First-principles data

| Crystal | Space group | System | Theory | Remark | Highest optical phonon frequency at Γ [cm⁻¹] | experiment |
|---|---|---|---|---|---|---|
| MgCdCl4 | - | sheet | r2SCAN | without LO-TO splitting | 328 | - |
| TiSe2O6 | P21/c | (100) biaxial strain, ε = +3% | PBE | without LO-TO splitting | 861 | - |
| In2AlBi3 | P3m1 | - | MACE-MPA-0 (machine-learned potential) | without LO-TO splitting | 230 | - |
| Cs2TiWCl6 | P-3m1 | - | PET-MAD-S 1.6 (machine-learned potential) | without LO-TO splitting | 289 | - |
| InP | - | (001) biaxial strain, ε = +1% | GFN1-xTB (tight binding) | without LO-TO splitting | 329 | unstrained InP (zincblende, F-43m): highest zone-centre phonon = 308.2 cm⁻¹ (4.2 K, quoted from earlier work) |
| w-BN | P63mc | +1.5% biaxial strain in the (0001) plane | PBEsol | without LO-TO splitting | 1100 | unstrained BN (hexagonal, AA' stacking, P63/mmc): highest zone-centre phonon = 1367 cm⁻¹ (infrared spectroscopy) |
| ZnO | - | uniaxial strain ε = +1% along [11-20] | PET-MAD-S 1.6 (machine-learned potential) | without LO-TO splitting | 542 | unstrained ZnO (P63mc): highest zone-centre phonon = 551.7 cm⁻¹ (single crystal, 10 K, inelastic neutron scattering) |
| In2Ga2P3Sb | Amm2 | - | MACE-MPA-0 (machine-learned potential) | without LO-TO splitting | 325 | - |
| B2PN | P-4m2 | - | PBEsol | without LO-TO splitting | 910 | - |
| ReCu2Cl6 | R-3 | - | rVV10 | not the ground state; without LO-TO splitting | 322 | - |
| Ga2InBAs4 | Pm | - | GFN1-xTB (tight binding) | without LO-TO splitting | 566 | - |
| alpha-Al2O3 | R-3c | at 12 gigapascals | PBEsol | without LO-TO splitting | 790 | Al2O3 (corundum, R-3c) at ambient pressure: highest zone-centre phonon = 751 cm⁻¹ (ceramic, Raman backscattering) |
| Sc3AlB2N6 | Cm | - | PET-MAD-S 1.6 (machine-learned potential) | without LO-TO splitting | 1062 | - |
| RuNiAl2 | P4/mmm | - | MACE-MPA-0 (machine-learned potential) | without LO-TO splitting | 375 | - |
| SnSi7 | P-43m | (001) biaxial strain, ε = -1% | MACE-MPA-0 (machine-learned potential) | without LO-TO splitting | 426 | - |
| Ga4TeSeS2 | P3m1 | (0001) biaxial strain, ε = -1% | PET-MAD-S 1.6+D3(BJ) (machine-learned potential) | without LO-TO splitting | 342 | - |
| WV2MoO10 | P-4 | - | PET-OMat-S+D3(BJ) (machine-learned potential) | without LO-TO splitting | 964 | - |
| Cs2Se3 | Cmc21 | - | PBEsol | without LO-TO splitting | 242 | - |
| wurtzite CdS | P63mc | (0001) biaxial strain, ε = +3% | CHGNet 0.3.0+D3(BJ) (machine-learned potential) | without LO-TO splitting | 228 | CdS (F-43m): highest zone-centre phonon = 246 cm⁻¹ (film, 4.1 nm, 100 K, in situ resonant Raman) |
| MnPtSb | F-43m | - | r2SCAN | without LO-TO splitting | 183 | - |
| B2 TiRu | Pm-3m | - | PBE | without LO-TO splitting | 218 | - |
| stannite-type Cu2ZnGeTe4 | - | uniaxial strain ε = +3% along [001] | PBEsol | without LO-TO splitting | 219 | - |
| Pb2Sn2S3Se | Cm | - | SevenNet-l3i5 (machine-learned potential) | without LO-TO splitting | 215 | - |
| LiCoOSe | R3m | at 3 gigapascals | PBEsol | without LO-TO splitting | 415 | - |
| Ag2ZnSiH8 | P3m1 | - | PET-MAD-S 1.6 (machine-learned potential) | without LO-TO splitting | 2224 | - |
| Ga5P2As2Sb | R3m | - | GFN1-xTB (tight binding) | without LO-TO splitting | 321 | - |
| AlTaO4 | Cmmm | at 6 gigapascals | PBEsol | without LO-TO splitting | 872 | - |
| LiMgPtSn | F-43m | - | PET-OMat-S (machine-learned potential) | without LO-TO splitting | 327 | - |
| WMoS2Te2 | P-6m2 | (0001) biaxial strain, ε = -1.6% | r²SCAN+rVV10 | without LO-TO splitting | 447 | - |
| InGaAl2O6 | R3 | - | SevenNet-0 (machine-learned potential) | without LO-TO splitting | 662 | - |
| NaCuRe2O8 | I-4 | - | PBEsol | without LO-TO splitting | 1054 | - |
| KLaSn2O6 | P4/mmm | - | SevenNet-l3i5 (machine-learned potential) | without LO-TO splitting | 686 | - |